DFT results

Compound; Symmetry; System; Method; Remark; Result; expt.
GeSb2SeTe3; R3m; -2.4% uniaxial strain along [0001]; DFT-PBEsol; -; average strain perpendicular to the loading direction 0.791 %; -
Ti2S3Te; P3m1; +2% biaxial strain in the (0001) plane, other dimensions held; PBE+D3(BJ); -; computed band-gap energy 0.0 eV; -
rock-salt LiBr; Fm-3m; -; RPBE; -; atomic volume 22 Å³/atom; volume = 20.81 Å³/atom (diffraction)
YAlTaNbO8; P2; +1% uniaxial strain along [010]; DFT-PBEsol; -; CBM effective mass 5.66 m_e; -
WO2F2; Pmc21; -1% biaxial strain in the (100) plane; HSE06@PBE; -; computed direct band gap 4.539 eV; -
LuNi2Si2; I4/mmm; -3% biaxial strain in the (001) plane; PET-MAD-S 1.6 (machine-learned potential); -; lowest zone-center optical phonon frequency (negative if imaginary) 138.9 1/cm; -
TiNi4Al; F-43m; -; DFT-r2SCAN; -; electronic density of states near the Fermi level (within about 0.2 eV) 0.793 states/eV per atom; -
FeTaO4 (iron(III) tantalate); F222; -; DFT-PBEsol; -; "theoretical density 6.823 g/cm^3; average nearest-neighbor distance 1.968 angstrom; lattice parameter along the a axis 5.434 angstrom; lattice parameter b 5.435 angstrom; c lattice constant 9.914 angstrom; average Ta-site bond length (6 nearest neighbors) 1.972 angstrom"; -
NbSSe; P-3m1; P-3m1 order with 10% unlike pairs; DFT-PBE; -; computed band-gap energy 0.0 eV; -
NaNbO3 (sodium niobium oxide); Pm-3m; -; DFT-PBE; doubtful: it includes the strain energy of another functional's geometry; enthalpy of formation -2.5 eV per atom; NaNbO3 (Pbcm): formation enthalpy = -1315.9 kJ/mol (298 K)
SnSiO4; Pc; +1.5% biaxial strain in the (001) plane; DFT-r2SCAN; -; "largest O–ligand distance in the first coordination shell 1.628 angstrom; (001) out-of-plane strain -0.693 %"; -
Li2LuInO4; I-4m2; on the lattice of Li2ScInO4; HSEsol; -; computed band-gap energy 4.3 eV; -
Mn3Ni3Sn2; Pm; +2.4% uniaxial strain along [100]; DFT-PBE; -; "lattice parameter along the a axis 5.562 angstrom; lattice parameter b 4.336 angstrom; c lattice constant 5.471 angstrom; theoretical density 8.376 g/cm^3; average nearest-neighbor distance 2.558 angstrom; shortest Mn–neighbor distance in the first coordination shell 2.487 angstrom"; -
Y2TiSiO7; Cm; -; MACE-MPA-0 (machine-learned potential); -; "isotropic shear modulus μ (Hill approximation) 39.09 GPa; E_VRH 105.1 GPa; VRH Poisson's ratio 0.345; longitudinal wave velocity of the polycrystalline aggregate 6.539 km/s; polycrystalline shear wave velocity 3.185 km/s; Debye temperature from elastic constants 438.6 K"; -
GeC3O8; C2; +2% uniaxial strain along [100]; DFT-r2SCAN; -; "largest C–ligand distance in the first coordination shell 1.472 angstrom; average strain perpendicular to the loading direction -0.480 %"; -
MgZnO2; P3m1; -; DFT-PBEsol; -; static relative permittivity 8; -